Relaxed structures from a DFT study of Sn on Ba's site in BaTiO3 (R3m)

They can include metastable forms and reference structures, such as a clean host or a free molecule. Learned potentials proposed many of the starting structures, and made any amorphous part.

A periodic cell (Ba25O78SnTi26, charge +1, atomic moments summing to 0.8 μB), relaxed in r2SCAN:
130
Lattice="-2.8399 11.4772 -4.6628 -8.5196 -1.6396 -9.3255 -5.6797 6.5584 9.3255" pbc="T T T"
O -9.969 4.1 -11.524
O -9.963 9.016 -11.514
Ti -11.383 9.841 -10.615
Ba -8.565 8.181 -9.294
O -8.552 3.232 -9.187
O -10.001 5.734 -9.178
O -11.389 8.155 -9.179
O -12.844 10.679 -9.187
O -9.949 10.671 -9.194
O -7.162 10.659 -9.194
Ti -8.549 1.56 -8.236
Ti -11.399 6.555 -8.211
Ti -8.588 11.464 -8.214
Ba -8.557 4.885 -6.955
Ba -11.399 9.833 -6.959
Ba -5.799 9.788 -6.986
O -8.546 0.002 -6.85
O -7.094 2.466 -6.854
O -5.702 4.893 -6.86
O -9.959 7.376 -6.853
O -7.163 7.372 -6.859
O -8.565 9.794 -6.852
O -12.804 12.306 -6.857
O -9.999 12.304 -6.855
O -10.014 2.466 -6.846
O -11.411 4.88 -6.845
Ti -11.393 3.258 -5.879
Ti -5.732 3.263 -5.875
Ti -8.591 8.166 -5.871
Ti -11.429 13.101 -5.863
Sn -3.455 11.15 -5.025
Ba -8.556 1.642 -4.62
Ba -11.406 6.544 -4.614
Ba -5.74 6.529 -4.615
Ba -14.222 11.475 -4.606
Ba -8.59 11.464 -4.616
O -5.711 1.61 -4.517
O -9.964 4.108 -4.525
O -7.164 4.116 -4.523
O -4.267 4.124 -4.507
O -8.559 6.534 -4.523
O -12.802 9.022 -4.526
O -9.995 9.019 -4.525
O -7.08 9.043 -4.523
O -4.233 9.184 -4.532
O -11.394 11.441 -4.524
O -5.551 11.459 -4.538
O -15.621 13.929 -4.529
O -12.839 13.948 -4.528
O -9.927 13.953 -4.517
Ti -14.299 14.786 -3.572
Ti -8.596 4.91 -3.532
Ti -2.88 4.887 -3.517
Ti -11.417 9.799 -3.53
Ti -5.819 9.776 -3.386
Ba -11.419 3.278 -2.274
Ba -5.755 3.274 -2.296
Ba -14.24 8.174 -2.266
Ba -8.603 8.169 -2.263
Ba -2.87 8.212 -2.282
Ba -11.425 13.112 -2.302
Ba -5.702 13.106 -2.288
O -4.243 0.823 -2.176
O -8.56 3.246 -2.19
O -2.87 3.238 -2.211
O -12.794 5.75 -2.209
O -10 5.742 -2.204
O -7.098 5.766 -2.185
O -4.325 5.755 -2.184
O -11.4 8.17 -2.205
O -5.697 8.202 -2.244
O -12.838 10.656 -2.198
O -9.93 10.673 -2.19
O -7.119 10.666 -2.246
O -4.273 10.67 -2.163
O -14.24 13.064 -2.181
O -8.547 13.083 -2.198
O -12.773 15.592 -2.192
Ti -11.466 6.511 -1.19
Ti -5.715 6.512 -1.173
Ti -14.249 11.454 -1.21
Ti -8.603 11.499 -1.17
Ti -2.978 1.695 -1.136
Ba -8.575 4.914 0.036
Ba -11.404 9.815 0.038
O -4.288 2.436 0.117
O -1.44 2.483 0.13
O -11.364 4.899 0.112
O -5.704 4.889 0.123
Ba -2.862 4.924 0.061
O -12.808 7.399 0.112
O -9.929 7.396 0.149
O -7.141 7.393 0.132
O -4.282 7.387 0.133
O -8.537 9.812 0.125
Ba -5.712 9.836 0.065
O -12.779 12.295 0.139
O -9.977 12.294 0.122
O -7.116 12.303 0.131
O -11.392 14.703 0.134
Ba -8.565 14.748 0.052
O -5.728 14.73 0.141
Ti -8.557 8.195 1.121
Ti -11.421 13.095 1.128
Ti -5.704 13.106 1.101
Ti -5.759 3.293 1.171
Ba -11.406 6.545 2.346
Ba -5.716 6.559 2.379
Ba -8.562 11.45 2.373
O -7.133 4.097 2.453
O -4.284 4.097 2.46
O -8.538 6.519 2.473
O -9.987 9.027 2.479
O -7.114 9.031 2.482
O -4.33 9.03 2.48
O -5.727 11.455 2.477
O -9.954 13.973 2.483
O -7.191 13.977 2.465
O -8.587 16.485 2.622
Ti -8.579 4.917 3.453
Ti -5.719 9.838 3.45
Ti -8.555 14.647 3.517
Ba -8.572 8.184 4.707
O -7.125 5.739 4.835
O -4.35 5.73 4.824
O -5.75 8.171 4.824
O -7.178 10.689 4.809
O -8.581 13.135 4.791
Ti -5.721 6.555 5.773
O -7.076 7.316 7.283

A periodic cell (Ba11O36SnTi12, charge +2), relaxed in r2SCAN with forces of up to 0.16 eV/Å left:
60
Lattice="-5.6797 6.5584 -4.6628 2.8399 8.198 4.6628 5.6797 6.5584 -4.6628" pbc="T T T"
O 2.875 9.805 -6.953
Ba -0.001 9.872 -6.999
O 1.466 12.293 -6.926
O 0.048 14.753 -6.931
O -1.364 12.304 -6.841
O 1.472 17.256 -6.847
Ti 0.059 13.12 -6.02
Ti -2.791 8.11 -5.701
O 3.249 6.607 -4.653
O 4.415 9.017 -4.659
Ba 2.885 11.462 -4.671
Ba 0.027 16.406 -4.665
O -1.364 9.015 -4.62
O 1.495 8.975 -4.609
O 0.072 11.402 -4.552
Ba -2.8 11.489 -4.643
O 1.492 13.976 -4.598
O 4.276 13.97 -4.6
O 2.863 16.47 -4.586
O 1.696 19.163 -4.641
O -2.688 6.59 -4.534
O -4.14 9.13 -4.538
O -1.375 14.016 -4.545
Ti 5.747 9.771 -3.625
Ti 0.008 9.862 -3.538
Ti 2.826 14.666 -3.531
Ti 2.806 4.862 -3.423
O 1.505 5.759 -2.363
Ba 2.915 8.186 -2.394
Ba 5.619 13.04 -2.387
O 0.024 18.04 -2.362
Ba 0.029 3.262 -2.32
Ba -2.813 8.175 -2.309
O 0.034 8.152 -2.264
O -1.399 10.66 -2.289
O 4.224 10.679 -2.261
Ba 0 13.116 -2.322
O 2.839 13.14 -2.304
O 1.295 15.592 -2.265
O -1.325 5.738 -2.232
O 1.462 10.648 -2.249
O 4.289 15.59 -2.235
O -1.664 15.437 -1.735
Ti -0.023 6.569 -1.234
Ti -2.812 11.359 -1.176
Ti 2.839 11.428 -1.24
Ti 5.595 16.458 -1.225
O 1.5 7.4 -0.001
Ba 0.025 9.834 0.002
O -1.305 12.371 0.021
O 4.42 12.378 0.017
Ba 2.886 14.729 0.005
O 0.074 4.912 0.066
O 2.909 9.866 0.098
O 1.464 12.321 0.073
Ti 2.831 8.171 0.977
Ti 0.003 13.112 1.063
O 2.811 6.614 2.394
O 1.43 8.955 2.379
Sn 2.368 7.941 3.938

A periodic cell (Ba11O36SnTi12), relaxed in r2SCAN with forces of up to 0.16 eV/Å left:
60
Lattice="-5.6797 6.5584 -4.6628 2.8399 8.198 4.6628 5.6797 6.5584 -4.6628" pbc="T T T"
O -2.848 9.78 -6.908
O 2.835 9.807 -6.941
O -1.435 12.287 -6.888
O 1.397 12.299 -6.88
O -0.007 14.769 -6.896
O 1.456 17.239 -6.913
Ti -0.014 13.107 -5.999
Ba 2.842 11.469 -4.685
Ba 0 16.385 -4.659
O -2.898 6.521 -4.585
O 2.799 6.538 -4.601
O -1.418 9.004 -4.588
O 1.384 9.029 -4.585
O 4.253 9.055 -4.605
O -0.01 11.428 -4.574
O -1.444 13.951 -4.572
O 1.451 13.962 -4.581
O 4.232 13.957 -4.586
O 2.846 16.402 -4.598
Ti 0.019 9.822 -3.585
Ti 5.67 9.758 -3.619
Ti 2.843 14.712 -3.581
Ba 2.858 8.17 -2.367
Ba 0.031 13.088 -2.362
Ba 2.855 18.046 -2.352
O -1.41 5.74 -2.277
O 1.388 5.749 -2.257
Ba -2.855 8.155 -2.349
O -1.457 10.676 -2.257
O 1.446 10.66 -2.254
O 2.847 13.1 -2.266
Ba 5.697 13.095 -2.34
O 1.385 15.583 -2.251
O 4.29 15.587 -2.26
O -0.004 8.163 -2.247
O 4.224 10.674 -2.247
O -2.826 13.171 -2.166
O -1.454 15.53 -2.158
Ti 0.005 6.52 -1.262
Ti 2.858 11.459 -1.252
Ti 5.709 16.351 -1.252
Ti -2.842 11.394 -1.217
Ti 0.045 16.407 -1.229
Sn -2.59 14.572 -0.379
Ba 2.833 4.914 -0.006
Ba 0.002 9.831 -0.015
Ba 2.845 14.746 -0.013
O 1.402 2.493 0.076
O -0.01 4.896 0.073
O 1.442 7.379 0.082
O 2.846 9.816 0.085
O 1.378 12.317 0.07
O 4.282 12.308 0.073
O 7.063 12.299 0.073
O -1.435 12.361 0.061
Ti 2.845 8.178 1.048
Ti 5.719 13.141 1.044
Ti 0.008 13.088 1.095
Ba 2.855 11.464 2.323
O 1.405 9.021 2.414

A periodic cell (Ba11O36SnTi12, charge +1, atomic moments summing to 0.8 μB), relaxed in r2SCAN with forces of up to 0.10 eV/Å left:
60
Lattice="-5.6797 6.5584 -4.6628 2.8399 8.198 4.6628 5.6797 6.5584 -4.6628" pbc="T T T"
Ba -0.003 9.88 -6.997
O -2.851 9.784 -6.89
O 2.853 9.778 -6.896
O -1.418 12.302 -6.855
O 1.424 12.296 -6.868
O 0.006 14.771 -6.867
O 1.461 17.257 -6.874
Ti 0.009 13.124 -5.996
Ti -2.773 8.245 -5.825
Ti 2.767 8.243 -5.841
Ba -0.002 6.545 -4.646
O -2.834 6.551 -4.552
O 2.855 6.55 -4.553
O -4.266 9.045 -4.555
O -1.406 9.022 -4.572
O 1.415 9.019 -4.577
O 4.294 9.019 -4.568
Ba -2.849 11.476 -4.636
Ba 2.857 11.479 -4.649
O 1.458 13.974 -4.558
O 4.228 13.981 -4.56
Ba 0.005 16.415 -4.637
O 2.844 16.43 -4.57
O 0.007 11.428 -4.544
O -1.435 13.969 -4.55
Ti 5.685 9.776 -3.594
Ti 0.009 9.866 -3.531
Ti 2.834 14.705 -3.548
Ba 2.865 8.196 -2.352
Ba -0.002 3.306 -2.317
Ba -2.857 8.179 -2.327
Ba 0.016 13.113 -2.321
Ba 5.661 13.093 -2.328
O -1.392 5.76 -2.228
O 1.403 5.765 -2.231
O 0.002 8.182 -2.229
O -1.444 10.689 -2.237
O 1.438 10.666 -2.234
O 4.213 10.682 -2.213
O 2.837 13.118 -2.248
O 1.366 15.6 -2.231
O 4.306 15.595 -2.225
O -2.837 13.202 -2.126
O -1.506 15.524 -2.054
Ti 0 6.545 -1.252
Ti -2.846 11.378 -1.156
Ti 2.843 11.483 -1.227
Ba 0 9.852 0.027
O 0 4.892 0.108
O 1.444 7.404 0.109
O 2.839 9.838 0.124
O 1.382 12.327 0.092
O 4.302 12.33 0.098
O -1.417 12.36 0.082
O 7.111 12.375 0.082
Ti 2.844 8.196 1.01
Ti -0.041 13.161 1.068
Ti 5.717 13.166 1.08
O 1.488 8.957 2.585
Sn 2.809 8.135 4.012

A periodic cell (Ba11O36SnTi12, charge +1, atomic moments summing to 0.8 μB), relaxed in r2SCAN with forces of up to 0.14 eV/Å left:
60
Lattice="-5.6797 6.5584 -4.6628 2.8399 8.198 4.6628 5.6797 6.5584 -4.6628" pbc="T T T"
O 2.812 9.871 -6.996
O 1.3 12.294 -7.003
Ti -0.048 13.112 -5.996
Ba 2.807 11.448 -4.677
O 2.767 6.588 -4.633
O -1.452 8.966 -4.59
O 1.354 9.024 -4.595
O 4.223 9.045 -4.634
O -0.045 11.411 -4.604
O 1.426 13.932 -4.612
O 4.203 13.946 -4.604
O 2.791 16.414 -4.625
O 1.506 19.06 -4.574
Ti 5.639 9.748 -3.643
Ti -0.027 9.793 -3.615
Ti 2.842 14.638 -3.542
Ba -2.886 8.137 -2.369
Ba 2.834 8.169 -2.368
Ba 0.019 13.053 -2.381
O 2.84 3.303 -2.316
O -1.49 5.75 -2.337
O 1.356 5.742 -2.275
O 5.65 8.207 -2.26
O -1.478 10.654 -2.269
O 1.426 10.661 -2.26
O 4.195 10.666 -2.263
O 7.098 10.706 -2.257
O 2.826 13.117 -2.295
Ba 5.685 13.074 -2.322
O 4.246 15.583 -2.287
Ba 2.825 17.978 -2.31
O 4.201 5.769 -2.226
O -0.024 8.146 -2.238
O 1.32 15.568 -2.246
O -2.794 13.257 -2.12
Ti 2.828 11.406 -1.256
Ti 0.039 6.556 -1.204
Ti -2.85 11.285 -1.206
Ti 5.712 16.226 -1.173
Ti -0.054 16.333 -1.242
Sn -2.501 14.146 -0.203
O 1.374 2.531 0.038
O -0.059 4.899 0.046
Ba 2.82 4.903 0.004
Ba -0.023 9.81 0.006
O 2.8 9.833 0.046
Ba 5.661 9.809 -0.009
O -1.48 12.343 0.049
O 1.369 12.337 0.045
O -0.331 14.744 -0.039
Ba 2.821 14.728 -0.008
O 1.404 7.352 0.065
O 4.197 7.404 0.084
O 4.324 12.313 0.063
Ti 2.85 8.206 1.091
Ti 5.673 13.071 1.146
Ti 0.087 12.998 1.226
Ba 2.839 11.444 2.336
O 1.354 9.032 2.366
O 4.213 9.073 2.351

A periodic cell (Ba11O36SnTi12, charge +1, atomic moments summing to 0.8 μB), relaxed in r2SCAN with forces of up to 0.15 eV/Å left:
60
Lattice="-5.6797 6.5584 -4.6628 2.8399 8.198 4.6628 5.6797 6.5584 -4.6628" pbc="T T T"
Ba -0.041 9.849 -6.987
O -2.814 9.861 -6.959
O 2.848 9.793 -6.919
O -1.388 12.313 -6.875
O 1.436 12.293 -6.906
O 0.013 14.768 -6.889
O 1.47 17.253 -6.884
Ti 0.007 13.111 -5.997
Ti 2.726 8.245 -5.851
Ba -0.013 6.537 -4.639
O 3.018 6.54 -4.595
O -2.796 6.569 -4.62
O -4.234 9.044 -4.606
O -1.378 9.031 -4.567
O 1.435 8.98 -4.597
O 4.288 9.037 -4.575
O 0.02 11.425 -4.57
Ba 2.826 11.47 -4.646
O 4.26 13.927 -4.611
O -1.446 13.951 -4.558
O 1.458 13.962 -4.577
O 2.839 16.417 -4.595
O 1.51 19.004 -4.609
Ti 5.669 9.751 -3.614
Ti -0.061 9.861 -3.555
Ti 2.738 14.715 -3.488
Ti 2.711 4.844 -3.403
Ba 5.597 13.047 -2.363
Ba -0.045 3.254 -2.307
O 1.44 5.735 -2.291
Ba -2.874 8.168 -2.328
Ba 2.837 8.174 -2.335
O -1.433 10.675 -2.269
Ba -0.031 13.102 -2.317
O 2.825 13.117 -2.272
O -1.364 15.612 -2.258
O 1.437 15.579 -2.281
O -1.389 5.752 -2.24
O 0.006 8.154 -2.233
O 1.436 10.66 -2.234
O 4.198 10.67 -2.221
O 4.312 15.573 -2.242
O -2.84 13.217 -2.108
Ti -0.107 6.59 -1.193
Ti -2.857 11.356 -1.166
Ti 2.8 11.436 -1.231
Ti -0.094 16.285 -1.145
Sn 7.926 14.427 -0.417
Ba 2.812 4.921 0.021
Ba -0.009 9.815 0.025
Ba 5.656 9.833 0.018
O 0.007 4.861 0.091
O 1.454 7.385 0.117
O 2.815 9.831 0.106
O -1.367 12.294 0.088
O 1.393 12.329 0.085
O 4.305 12.326 0.083
Ti 2.841 8.181 1.063
Ti -0.061 13.102 1.076
O 1.49 8.959 2.56

A periodic cell (Ba11O36SnTi12, charge +2), relaxed in HSE06 with forces of up to 0.14 eV/Å left:
60
Lattice="-5.6797 6.5584 -4.6628 2.8399 8.198 4.6628 5.6797 6.5584 -4.6628" pbc="T T T"
Ba 0.001 9.906 -7.03
O -1.416 12.314 -6.855
O 1.413 12.309 -6.855
O 0.001 14.749 -6.903
O 1.452 17.207 -6.832
Ti -0.007 13.144 -6.048
Ti -2.761 8.227 -5.84
Ba 2.859 11.466 -4.681
O -1.393 9.048 -4.594
O 1.398 9.049 -4.597
O -4.259 9.079 -4.552
O 4.273 9.071 -4.553
O 1.486 14.024 -4.558
O 4.209 14 -4.569
O -2.694 6.608 -4.456
O 2.702 6.617 -4.451
O 0.004 11.419 -4.527
O 2.855 16.514 -4.545
Ti -2.784 5.065 -3.586
Ti 2.776 5.078 -3.579
Ti 5.686 9.75 -3.647
Ti 0.015 9.854 -3.62
Ti 2.841 14.694 -3.571
Ba 2.858 8.237 -2.352
O -2.832 13.028 -2.378
Ba 0.044 13.094 -2.385
Ba 5.633 13.066 -2.38
Ba 0.001 3.242 -2.305
Ba -2.853 8.166 -2.328
O 2.829 13.1 -2.262
O -0.016 17.896 -2.26
O 5.7 17.893 -2.262
O -1.393 5.714 -2.213
O 1.401 5.718 -2.212
O 0.001 8.112 -2.243
O -1.431 10.627 -2.211
O 1.447 10.659 -2.207
O 4.183 10.688 -2.158
O 1.348 15.58 -2.222
O 4.34 15.573 -2.216
O -1.516 15.35 -1.869
Ti 0.003 6.546 -1.286
Ti -2.83 11.284 -1.265
Ti 2.828 11.471 -1.271
Ti 5.614 16.415 -1.188
Sn -2.84 14.216 -0.738
Ba 2.829 4.899 -0.023
Ba 0.009 9.826 0.004
Ba 5.669 9.845 0.007
O -1.524 12.733 -0.03
O 7.212 12.736 -0.028
Ba 2.842 14.765 -0.029
O -0.001 4.884 0.127
O 1.436 7.431 0.074
O 4.251 7.456 0.08
O 1.317 12.344 0.098
O 4.35 12.355 0.108
O 2.826 9.826 0.213
Ti 2.842 8.141 0.97
O 1.517 8.786 2.786

A periodic cell (Ba11O36SnTi12, charge +1, net moment 1 μB), relaxed in HSE06 with forces of up to 0.14 eV/Å left:
60
Lattice="-5.6797 6.5584 -4.6628 2.8399 8.198 4.6628 5.6797 6.5584 -4.6628" pbc="T T T"
O -2.812 9.859 -6.956
Ba -0.049 9.863 -7.012
O 2.846 9.774 -6.898
O -1.378 12.317 -6.852
O 1.433 12.31 -6.885
O 0.016 14.765 -6.877
O 1.477 17.251 -6.874
Ti 0.007 13.122 -6.036
Ba 2.829 11.482 -4.665
O 3.015 6.532 -4.582
O -2.792 6.575 -4.624
O -4.221 9.048 -4.618
O -1.357 9.043 -4.553
O 1.434 8.983 -4.582
O 4.3 9.062 -4.553
O 4.276 13.927 -4.612
O 1.467 13.974 -4.557
O 2.836 16.421 -4.597
O 1.504 18.998 -4.609
O 0.029 11.411 -4.548
Ti 5.659 9.766 -3.634
Ti -0.049 9.856 -3.599
Ti 2.697 14.727 -3.482
Ti 2.681 4.841 -3.407
Ba 5.575 13.041 -2.375
O 1.456 5.73 -2.295
Ba -2.876 8.172 -2.339
Ba 2.841 8.168 -2.346
O -1.448 10.687 -2.252
Ba -0.059 13.1 -2.33
O 2.82 13.108 -2.267
O 1.453 15.57 -2.296
O -1.372 5.768 -2.224
O 0.009 8.15 -2.219
O 1.447 10.671 -2.214
O 4.193 10.675 -2.211
O -1.345 15.631 -2.249
O 4.323 15.582 -2.225
O -2.853 13.221 -2.107
Ti 2.792 11.43 -1.26
Ti -0.134 6.621 -1.2
Ti -2.862 11.333 -1.186
Ti -0.141 16.311 -1.153
Ti 5.555 16.446 -1.211
Sn 7.888 14.387 -0.435
Ba 2.816 4.925 0.014
Ba -0.025 9.825 0.015
Ba 5.635 9.835 0.011
Ba 2.811 14.735 0.013
O 0.019 4.845 0.11
O 1.455 7.389 0.126
O 4.211 7.408 0.129
O 2.8 9.83 0.117
O -1.352 12.306 0.103
O 1.373 12.343 0.102
O 4.306 12.331 0.101
Ti 2.821 8.182 1.039
Ti -0.064 13.125 1.027
Ba 2.77 11.46 2.341
O 1.481 8.961 2.576

A periodic cell (Ba11O36SnTi12), relaxed in HSE06 with forces of up to 0.12 eV/Å left:
60
Lattice="-5.6797 6.5584 -4.6628 2.8399 8.198 4.6628 5.6797 6.5584 -4.6628" pbc="T T T"
Ba 0 9.871 -7.018
O -2.852 9.779 -6.861
O 2.854 9.773 -6.868
O 1.476 17.267 -6.861
O -1.414 12.303 -6.84
O 1.419 12.303 -6.847
O 0.005 14.77 -6.849
Ti 0.001 13.123 -6.022
Ba 2.852 11.482 -4.664
O -1.39 9.03 -4.55
O 1.4 9.029 -4.553
O 2.844 16.399 -4.558
O -2.8 6.528 -4.548
O 2.807 6.53 -4.539
O 4.276 9.075 -4.544
O 0.005 11.418 -4.533
O 1.471 13.98 -4.542
O 4.22 13.981 -4.538
Ti 0.004 9.835 -3.606
Ti 5.678 9.796 -3.626
Ti 2.836 14.744 -3.605
Ba -2.851 8.185 -2.357
Ba 2.86 8.195 -2.356
Ba 0.007 13.111 -2.353
Ba -0.003 3.305 -2.344
Ba 5.671 13.101 -2.338
O -1.378 5.768 -2.202
O 1.387 5.769 -2.201
O 0.002 8.169 -2.208
O -1.461 10.7 -2.217
O 1.452 10.682 -2.213
O 4.211 10.696 -2.193
O 2.835 13.102 -2.226
O 1.365 15.607 -2.216
O 4.317 15.604 -2.21
O -2.834 13.169 -2.111
O -1.449 15.564 -2.115
Ti 0.001 6.551 -1.273
Ti 2.835 11.485 -1.267
Ti -2.839 11.424 -1.221
Ti 0.028 16.416 -1.238
Ti 5.649 16.416 -1.24
Ba 2.837 4.921 0.011
Ba 0.006 9.847 -0.007
Ba 5.674 9.85 -0.006
Ba 2.84 14.745 -0.006
O 1.41 2.525 0.119
O 0.001 4.894 0.131
O 1.454 7.404 0.138
O 4.225 7.411 0.134
O 2.836 9.814 0.134
O -1.365 12.295 0.112
O 1.387 12.327 0.118
O 4.294 12.329 0.126
O 7.055 12.302 0.115
Ti 2.843 8.195 1.033
Ti -0.028 13.144 1.034
Ti 5.706 13.146 1.038
O 1.453 8.999 2.555
Sn 2.828 8.176 4.164

A periodic cell (Ba11O36SnTi12, charge +2), relaxed in DD-RSH-CAM:
60
Lattice="-5.6797 6.5584 -4.6628 2.8399 8.198 4.6628 5.6797 6.5584 -4.6628" pbc="T T T"
Ba 0.006 9.906 -7.027
O -1.414 12.32 -6.861
O 1.411 12.317 -6.861
O 0 14.75 -6.901
O 1.456 17.207 -6.832
Ti -0.01 13.146 -6.055
Ti -2.76 8.216 -5.831
Ba 2.859 11.466 -4.69
O -1.391 9.043 -4.592
O 1.397 9.045 -4.592
O -4.258 9.077 -4.551
O 4.271 9.072 -4.552
O 1.49 14.035 -4.555
O 4.204 14.005 -4.56
O 2.859 16.519 -4.551
O -2.685 6.612 -4.454
O 2.692 6.627 -4.45
O 0.002 11.404 -4.526
Ti 5.688 9.743 -3.659
Ti -2.782 5.076 -3.592
Ti 2.777 5.096 -3.584
Ti 0.011 9.849 -3.625
Ti 2.84 14.698 -3.57
Ba 2.855 8.247 -2.351
O -2.83 13.026 -2.374
Ba 0.049 13.092 -2.393
Ba 5.63 13.057 -2.383
Ba 0 3.244 -2.306
Ba -2.849 8.169 -2.325
O 2.829 13.1 -2.264
O -1.396 5.72 -2.219
O 1.4 5.724 -2.217
O 0.002 8.104 -2.233
O -1.434 10.626 -2.209
O 1.451 10.667 -2.205
O 4.175 10.696 -2.153
O 1.345 15.579 -2.216
O 4.343 15.567 -2.215
O -0.017 17.88 -2.24
O 5.704 17.876 -2.249
O -1.514 15.34 -1.861
Ti 0.007 6.54 -1.29
Ti -2.83 11.278 -1.268
Ti 2.823 11.48 -1.28
Ti 5.612 16.405 -1.182
Sn -2.838 14.211 -0.752
Ba 2.828 4.896 -0.028
Ba 0.015 9.825 0.006
Ba 5.665 9.853 0.01
O -1.527 12.749 -0.032
O 7.215 12.761 -0.025
Ba 2.842 14.766 -0.029
O 0 4.874 0.125
O 1.436 7.423 0.071
O 4.251 7.454 0.075
O 1.31 12.349 0.097
O 4.363 12.367 0.112
O 2.822 9.811 0.216
Ti 2.841 8.131 0.963
O 1.515 8.775 2.793

A periodic cell (Ba11O36SnTi12, charge +1, net moment 1 μB), relaxed in DD-RSH-CAM with forces of up to 0.16 eV/Å left:
60
Lattice="-5.6797 6.5584 -4.6628 2.8399 8.198 4.6628 5.6797 6.5584 -4.6628" pbc="T T T"
O -2.814 9.857 -6.959
Ba -0.049 9.859 -7.006
O 2.844 9.762 -6.893
O -1.365 12.322 -6.851
O 1.433 12.314 -6.889
O 0.021 14.76 -6.88
O 1.484 17.249 -6.873
Ti 0.015 13.122 -6.041
Ba -0.028 6.549 -4.651
Ba 2.829 11.475 -4.67
O 3.019 6.52 -4.581
O -2.79 6.573 -4.629
O -4.222 9.048 -4.618
O 1.435 8.983 -4.579
O 4.274 13.922 -4.611
O 1.475 13.979 -4.559
O 2.84 16.419 -4.596
O 1.502 19.003 -4.609
O -1.35 9.046 -4.548
O 4.302 9.058 -4.55
O 0.031 11.402 -4.543
Ti 5.663 9.752 -3.645
Ti -0.042 9.852 -3.602
Ti 2.693 14.734 -3.484
Ti 2.678 4.841 -3.405
Ba 5.573 13.038 -2.385
Ba -0.077 3.266 -2.316
O 1.458 5.728 -2.295
Ba -2.861 8.176 -2.346
Ba 2.842 8.17 -2.349
Ba -0.056 13.104 -2.342
O 2.821 13.106 -2.266
O 1.448 15.571 -2.297
O -1.366 5.773 -2.219
O 0.013 8.145 -2.212
O -1.449 10.693 -2.244
O 1.444 10.674 -2.211
O 4.179 10.684 -2.198
O -1.34 15.638 -2.249
O 4.323 15.582 -2.221
O -2.86 13.217 -2.102
Ti 2.783 11.434 -1.264
Ti -0.13 6.625 -1.201
Ti -2.864 11.331 -1.189
Ti -0.142 16.315 -1.157
Ti 5.551 16.443 -1.211
Sn 7.869 14.377 -0.454
Ba 2.823 4.921 0.007
Ba -0.024 9.822 0.015
Ba 5.64 9.836 0.004
O 0.019 4.833 0.12
O 1.458 7.39 0.127
O 4.201 7.419 0.133
O 2.796 9.827 0.124
O -1.351 12.309 0.104
O 4.306 12.334 0.111
O 1.365 12.351 0.107
Ti 2.815 8.184 1.039
Ti -0.068 13.136 1.018
O 1.473 8.956 2.581

A periodic cell (Ba11O36SnTi12), relaxed in DD-RSH-CAM with forces of up to 0.14 eV/Å left:
60
Lattice="-5.6797 6.5584 -4.6628 2.8399 8.198 4.6628 5.6797 6.5584 -4.6628" pbc="T T T"
O -2.848 9.772 -6.858
O 2.854 9.765 -6.871
O 1.481 17.269 -6.856
O -1.405 12.308 -6.836
O 1.412 12.304 -6.845
O 0.002 14.76 -6.849
Ti 0.003 13.124 -6.033
Ba 2.854 11.483 -4.669
O 1.391 9.031 -4.55
O 2.845 16.39 -4.551
O -2.804 6.525 -4.546
O 2.81 6.526 -4.541
O -1.382 9.032 -4.545
O 4.282 9.073 -4.543
O 0.006 11.41 -4.533
O 1.471 13.983 -4.541
O 4.219 13.984 -4.54
Ti 0.008 9.841 -3.603
Ti 5.678 9.79 -3.63
Ti 2.837 14.735 -3.611
Ba -2.855 8.179 -2.355
Ba 2.859 8.19 -2.361
Ba 0.009 13.111 -2.354
Ba 2.84 18.073 -2.359
Ba 0.001 3.306 -2.342
Ba 5.668 13.104 -2.344
O -1.375 5.768 -2.2
O 1.383 5.771 -2.198
O 0.002 8.168 -2.207
O -1.472 10.7 -2.213
O 1.461 10.683 -2.205
O 4.207 10.698 -2.185
O 2.835 13.094 -2.218
O 1.366 15.613 -2.218
O 4.317 15.611 -2.213
O -2.836 13.168 -2.114
O -1.45 15.563 -2.113
Ti 0.002 6.551 -1.281
Ti 2.837 11.488 -1.264
Ti -2.842 11.422 -1.214
Ti 0.034 16.416 -1.238
Ti 5.643 16.42 -1.239
Ba 2.831 4.918 0
Ba 0.001 9.85 -0.009
Ba 5.677 9.856 -0.002
Ba 2.84 14.743 -0.006
O 1.404 2.52 0.122
O -0.002 4.884 0.134
O 1.455 7.408 0.137
O 4.223 7.413 0.133
O 2.833 9.811 0.136
O -1.361 12.299 0.118
O 1.381 12.328 0.125
O 4.304 12.336 0.133
O 7.049 12.308 0.122
Ti 2.843 8.199 1.016
Ti -0.032 13.153 1.03
Ti 5.711 13.156 1.04
O 1.452 8.999 2.554
Sn 2.832 8.179 4.134
